PBE run on A-site-ordered spinel CuGaCr4S8, +2% uniaxial strain along [111] finished: net magnetization = 0.85 μB per atom
SevenNet-0+D3(BJ) (machine-learned potential) run on Mg1 O6 Sn5 (P4mm, No. 99), +1.6% biaxial strain in the (001) plane, other dimensions held finished: strain energy = 4.076 meV/atom, average in-plane stress (tensile positive) = 2.246 GPa
PET-OMat-S (machine-learned potential) run on Mn3PtNi8 (P4/mmm) finished: c44 = 130.9 GPa
LDA run on C3 Cr2 Nb2 Si1 (P3m1, No. 156) finished: net magnetization = 0.13 μB per atom
PET-OMat-S (machine-learned potential) run on Ni1 Si1 (Pmmn, No. 59), +0.75% biaxial strain in the (001) plane (remark: without LO-TO splitting) finished: top zone-centre optical mode = 414 cm⁻¹ [measured: Ni1 Si1 (Pnma): highest zone-centre phonon = 398 cm⁻¹ (film, Raman scattering at room temperature)]
PBE run on Ga12 La4 Ni1 (Im-3m, No. 229) finished: highest spin moment of any atom = 0.000 μB
PET-OMat-S (machine-learned potential) run on ZrTiO4 (C2/m), -0.75% biaxial strain in the (010) plane (remark: without LO-TO splitting) finished: top zone-centre optical mode = 839 cm⁻¹ [measured: unstrained ZrTiO4 (zirconium titanate, Zr/Ti disordered, Pbcn): highest zone-centre phonon = 790 cm⁻¹ (powder, Raman spectroscopy)]
PBE+D3(BJ) run on WMoS2Se2 (P3m1), +1.5% biaxial strain in the (0001) plane finished: directionally averaged hole effective mass (harmonic mean) = 0.723 m₀, strain energy = 6.162 meV/atom, average in-plane stress (tensile positive) = 3.664 GPa